Simulation summary

compound; symmetry; system; lab value; theory; remark; result
tetragonal AgCd₂GaS₄; I4̄2m; -; -; PBEsol; -; θ_D from elastic constants 237.2 K
hexagonal NbSnS₂Se₂; P6̄m2; at 1.5 GPa; -; r²SCAN+D3(BJ); -; "lattice constant a 3.504 Å; c 12.04 Å; volumetric mass density 5.625 g/cc; ⟨d_NN⟩ 2.597 Å; shortest bond length from Se to its first coordination sphere 2.681 Å; longest Se–X distance (X = first-shell neighbor) 2.681 Å"
monoclinic Rb₂TlInBr₄; P2/m; -; -; r2SCAN; without LO-TO splitting; highest-frequency Γ mode without LO–TO splitting 92 cm⁻¹
rock-salt NbC; Fm3̄m; +1% biaxial strain in the (110) plane; unstrained NbC (Fm-3m): volume 11.16 Å³/atom (diffraction); HSE06; -; atomic volume 11 Å³ per atom
monoclinic LaHgHfBi₃; P2₁/m; -; -; PBEsol; -; θ_D from elastic constants 160.5 K
tetragonal CaBeF₄; I4₁/a; -; -; r2SCAN; -; calculated smallest direct gap 9.077 eV
cubic ScTiMn₄; F4̄3m; -; -; PET-OMat-S (machine-learned potential); -; lowest ω_opt(Γ) (< 0 if imaginary) 166.2 cm⁻¹
hexagonal Ti₄C₂GeZn; P6̄m2; on the lattice of Ti4C2GeSn; -; SCAN; -; electronic DOS in a window of about ±0.2 eV centered on the Fermi energy 0.454 states/eV per atom
monoclinic MgCdTeS; Pm; -; -; r²SCAN+D3(BJ); -; formation enthalpy -0.9 eV atom⁻¹
cubic Mo₂WAl; Fm3̄m; on the lattice of Ti2WAl; -; r2SCAN; -; calculated E_gap 0.0 eV
rhombohedral Ba₃SeO₆; R3̄; -; -; mTASK; -; conduction-band effective mass 0.59 mₑ
monoclinic CuNiGe₃O₈; Cm; -2.25% biaxial strain in the (100) plane; -; r²SCAN+rVV10; -; magnetization M 0.2 μB/atom
rhombohedral In₄GaP₃As₂; R3m; +1.5% uniaxial strain along [11-20]; -; MACE-MPA-0 (machine-learned potential); without LO-TO splitting; highest-frequency Γ mode without LO–TO splitting 327 cm⁻¹
tetragonal Ca₂Sn₂SiP; P4mm; -; -; PET-MAD-S 1.6 (machine-learned potential); -; formation enthalpy -0.5 eV atom⁻¹
orthorhombic Pb₂SnS₃; Immm; +1.5% biaxial strain in the (010) plane; -; SCAN; -; calculated smallest direct gap 0.251 eV
monoclinic BiSb₃S₄Te₂; Cm; -; -; GAM; -; hole eff. mass (directional harmonic avg.) 0.496 mₑ
Na2ScO6Br; R-3; -; -; PBEsol; doubtful; static dielectric constant 27
tetragonal TaRu₂Sb; P4/mmm; -; -; PET-MAD-S 1.6 (machine-learned potential); -; atomic volume 16 Å³ per atom
tetragonal Sr₂MnWO₆; I4/m; -; -; PBE0-1/3; not the ground state; magnetization M 0.5 μB/atom
hexagonal CoCN₂; P6₃/mmc; -3% biaxial strain in the (0001) plane; -; HSE06; without LO-TO splitting; highest-frequency Γ mode without LO–TO splitting 2053 cm⁻¹
Ru2CoAl4; R-3m; +1% uniaxial strain along [11-20]; -; r2SCAN; -; "c 19.89 Å; volumetric mass density 6.175 g/cc; ⟨d_NN⟩ 2.500 Å; shortest bond length from Co to its first coordination sphere 2.504 Å; longest Co–X distance (X = first-shell neighbor) 2.564 Å; average lateral strain -0.289 %"
tetragonal Cu₂Co₂PtNi; P4/mmm; -; -; PBEsol; -; atomic volume 12 Å³ per atom
rhombohedral BaSrAuGe; R3m; on the lattice of BaSrCuGe; -; r2SCAN; -; "resistivity–mean free path product in the basal plane 20.68 10⁻¹⁶ Ω m²; ρλ product along [001] 67.94 10⁻¹⁶ Ω m²"
scheelite-type ScVO₄; I4₁/a; +1.5% biaxial strain in the (001) plane, other dimensions held; -; r2SCAN; -; static dielectric constant 25